Computed values

At the r2SCAN+rVV10 level, rhombohedral Ge2 Te3 (space group R-3m) (remark: without LO-TO splitting) shows a top optical phonon of 205 cm-1.

According to DFT (LDA), tetragonal H (space group I4/mmm) (under 3 GPa pressure) (remark: without LO-TO splitting) has a top optical phonon of 4071 cm-1. When H2 (P63/mmc) at ambient pressure is measured, the highest zone-centre phonon is 4150 cm⁻¹ (coherent Raman spectroscopy of the Q1(0) vibron).

At the DFT-PBEsol level, HfAuCuAl (space group F-43m) (remark: without LO-TO splitting) shows a top optical phonon of 226 cm-1.

According to DFT-r2SCAN, rhombohedral Al3 As5 B1 Ga1 (space group R3m) (remark: without LO-TO splitting) has a top optical phonon of 641 cm-1.

At the DFT-r2SCAN level, tetragonal barium silver telluride BaAg2Te2 (space group I4/mmm) (remark: without LO-TO splitting) shows a top optical phonon of 127 cm-1.

At the PET-OMAD-S (machine-learned potential) level, hexagonal Y-Cu-Sn compound YCuSn (space group P63mc) (remark: without LO-TO splitting) shows a top optical phonon of 191 cm-1.

According to GFN1-xTB (tight binding), rock-salt PbTe (space group Fm-3m) (+3.6% uniaxial strain along [111]) (remark: without LO-TO splitting) has a top optical phonon of 31 cm-1. When unstrained PbTe (rock salt, Fm-3m) is measured, the highest zone-centre phonon is 18 cm⁻¹ (5 K, optical spectroscopy).

According to PET-OMat-S (machine-learned potential), SrCdAgSn2 (space group I-4m2) (remark: without LO-TO splitting) has a top optical phonon of 170 cm-1.

At the r2SCAN+D3(BJ) level, rhombohedral ordered In0.5Ga0.5Se (space group R3m) (remark: without LO-TO splitting) shows a top optical phonon of 297 cm-1.

At the DFT-PBEsol level, hexagonal Ru-Ni compound Ru5Ni (space group P-6m2) (uniaxial strain ε = +3.6% along [1-100]) (remark: without LO-TO splitting) shows a top optical phonon of 276 cm-1.

At the DFT-r2SCAN level, tetragonal Ba-Zn-Ga-Al compound BaZnGa2Al (space group I-4m2) (uniaxial strain ε = +1% along [001]) (remark: without LO-TO splitting) shows a top optical phonon of 254 cm-1.

At the DFT-r2SCAN level, monoclinic As1 Na2 S4 Sc1 (space group P2/m) (remark: without LO-TO splitting) shows a top optical phonon of 325 cm-1.

According to DFT-PBEsol, trigonal osmium arsenide Os3As2 (space group P-3m1) (shear strain of +3% between the [0001] and [11-20] directions) (remark: without LO-TO splitting) has a top optical phonon of 280 cm-1.

At the DFT-r2SCAN level, orthorhombic C1 Si3 Sn2 (space group Imm2) (remark: without LO-TO splitting) shows a top optical phonon of 525 cm-1.

According to DFT-r2SCAN, Cs2SrH4 (space group I4/mmm) (remark: without LO-TO splitting) has a top optical phonon of 1074 cm-1.

According to MACE-MPA-0 (machine-learned potential), hexagonal Ru-Ni compound Ru2Ni (space group P-62m) (remark: without LO-TO splitting) has a top optical phonon of 204 cm-1.

According to DFT-r2SCAN, Lu2HfZrN2O4 (space group C2) (remark: without LO-TO splitting) has a top optical phonon of 845 cm-1.

At the PET-OMAD-S (machine-learned potential) level, orthorhombic Hg3 S1 Te2 (space group Cmc21) (remark: without LO-TO splitting) shows a top optical phonon of 250 cm-1.

According to DFT-PBEsol, tetragonal C1 Ge1 Si1 Sn1 (space group P-4m2) (remark: without LO-TO splitting) has a top optical phonon of 538 cm-1.

According to DFT-PBEsol, rhombohedral Cd3 S3 Se1 Sn1 (space group R3m) (remark: without LO-TO splitting) has a top optical phonon of 247 cm-1.

According to Stillinger-Weber (force field), rhombohedral ordered CdS0.25Te0.75 (space group R3m) (remark: without LO-TO splitting) has a top optical phonon of 333 cm-1.

At the SevenNet-l3i5 (machine-learned potential) level, CuAl2-type Ta2Ni (space group I4/mcm) (-1% biaxial strain in the (100) plane) (remark: without LO-TO splitting) shows a top optical phonon of 320 cm-1.

According to DFT-r2SCAN, cubic As1 Ba1 O3 (space group Fm-3m) (remark: without LO-TO splitting) has a top optical phonon of 580 cm-1.

According to MACE-MPA-0 (machine-learned potential), cubic lithium thallium arsenide Li2TlAs (space group Fm-3m) (remark: without LO-TO splitting) has a top optical phonon of 254 cm-1.